First-principles data

Q: What does r2SCAN give for orthorhombic Ga₂K₂O₂STe in Pmm2?
A: The average volume per atom is 23.1 Å3/atom.

Q: What does PBEsol give for tetragonal Fe₆IrPtTi₈ in I4/mmm?
A: The average volume per atom is 13.0 Å3/atom.

Q: What does PBEsol give for rhombohedral Au₄PdY in R3m?
A: The average volume per atom is 18.4 Å3/atom.

Q: What does r2SCAN give for orthorhombic BaBiCu₂Sb in Pmmn?
A: The average volume per atom is 24.6 Å3/atom.

Q: What does r2SCAN give for Nb3TaC3 in R3m?
A: The average volume per atom is 12.5 Å3/atom.

Q: What does PBEsol give for cubic palladium monotelluride in Fm3̄m ((001) in-plane biaxial strain of +0.5%)?
A: The average volume per atom is 21.0 Å3/atom.
In the lab, unstrained PdTe (P63/mmc) shows a volume of 21.17 Å³/atom (diffraction).

Task: estimate the PBEsol result for orthorhombic Be₂CuScTe₄ in Ama2.
Answer: average volume per atom 25.7 Å3/atom

Task: estimate the Stillinger-Weber (force field) result for rhombohedral CdHg₂S₂Se in R3m.
Answer: average volume per atom 25.9 Å3/atom

Q: What does r2SCAN give for rhombohedral CMgTi₂ in R3̄m?
A: The average volume per atom is 15.4 Å3/atom.

Task: estimate the r2SCAN result for YSc2Pd3 in P4/mmm (+0.8% biaxial strain in the (001) plane).
Answer: average volume per atom 19.2 Å3/atom

Task: estimate the MACE-MPA-0 (machine-learned potential) result for UAsTe in P4/nmm.
Answer: average volume per atom 25.0 Å3/atom
When it is measured, the volume is 25.36 Å³/atom (diffraction).

Task: estimate the MACE-MPA-0 (machine-learned potential) result for Al4CO4 in Cmc21 (+1% uniaxial strain along [100]).
Answer: average volume per atom 12.6 Å3/atom
Experimentally, unstrained Al4CO4 (Cmc21) has a volume of 12.46 Å³/atom (diffraction).

Q: What does r2SCAN+D3(BJ) give for trigonal tellurium disulfide in P3̄m1?
A: The average volume per atom is 24.4 Å3/atom.

Task: estimate the r2SCAN result for orthorhombic AlCu₅Ni₆ in Immm (uniaxial strain ε = -2% along [010]).
Answer: average volume per atom 11.0 Å3/atom

Task: estimate the r2SCAN result for orthorhombic strontium peroxide in Pnma.
Answer: average volume per atom 17.4 Å3/atom
Experiment gives SrO2 (I4/mmm) a volume of 13.76 Å³/atom (diffraction).

Task: estimate the HSE06+D3 result for tetragonal C₅H₁₂O₄ in I4̄ (at p = 2 GPa).
Answer: average volume per atom 6.8 Å3/atom
Experimentally, C5H12O4 (I-4) at ambient pressure has a volume of 7.49 Å³/atom (15 K, diffraction).

Task: estimate the PBEsol result for LiBr in Pm-3m.
Answer: average volume per atom 20.8 Å3/atom
When LiBr (Fm-3m) is measured, the volume is 20.81 Å³/atom (diffraction).

Q: What does OFR2 give for tetragonal RuS₄Sr₂ in I4/mmm?
A: The average volume per atom is 22.3 Å3/atom.

Q: What does PET-OMAD-S (machine-learned potential) give for cubic Pd₃Zr in Pm3̄m?
A: The average volume per atom is 15.6 Å3/atom.
Experiment gives Pd3Zr (P63/mmc) a volume of 15.74 Å³/atom (diffraction).

Task: estimate the PET-OMat-S (machine-learned potential) result for Ga2Al2NP3 in P3m1.
Answer: average volume per atom 18.2 Å3/atom

Q: What does rev-vdW-DF2 give for trigonal HfSTe₇Zr₃ in P3m1 ((0001) in-plane biaxial strain of -0.8%)?
A: The average volume per atom is 28.6 Å3/atom.

Q: What does MACE-MPA-0 (machine-learned potential) give for monoclinic AsAu₂Ba₂BiPt₂Sn₂ in Pm?
A: The average volume per atom is 25.7 Å3/atom.

Task: estimate the PBEsol result for rhombohedral B₂In₃P₅ in R3̄m.
Answer: average volume per atom 18.4 Å3/atom

Task: estimate the SOGGA11 result for monoclinic GeO₈Sb₂Sr in C2/m.
Answer: average volume per atom 16.5 Å3/atom

Q: What does SevenNet-0 (machine-learned potential) give for Pd6Te5S in R32 (remark: doubtful: it relaxed to a cell whose proportions differ from the given one's by over 8%)?
A: The average volume per atom is 21.3 Å3/atom.

Task: estimate the MACE-MPA-0 (machine-learned potential) result for tetragonal GaSiSnY in P4/mmm ((110) in-plane biaxial strain of +1%).
Answer: average volume per atom 21.6 Å3/atom

Task: estimate the r2SCAN result for trigonal LaSi₂SrZn₂ in P3̄m1 ((0001) in-plane biaxial strain of +1.5%).
Answer: average volume per atom 23.7 Å3/atom

Q: What does PBEsol give for tetragonal Mg₄NiSc₅ in P4/mmm (uniaxial strain ε = -1% along [001])?
A: The average volume per atom is 21.2 Å3/atom.

Task: estimate the TM result for cubic GeIr₂Mn in Fm3̄m.
Answer: average volume per atom 13.8 Å3/atom

Task: estimate the HSE06 result for hexagonal C40 titanium disilicide ((101̄0) in-plane biaxial strain of +2%).
Answer: average volume per atom 14.4 Å3/atom
When unstrained TiSi2 (Fddd) is measured, the volume is 14.14 Å³/atom (diffraction).

Q: What does r2SCAN give for hexagonal zirconium disilicide in P6₂22?
A: The average volume per atom is 16.6 Å3/atom.
In the lab, ZrSi2 (Cmcm) shows a volume of 16.79 Å³/atom (diffraction).

Q: What does PBEsol give for layered LiNiO2 in R-3m (at 8 GPa)?
A: The average volume per atom is 7.8 Å3/atom.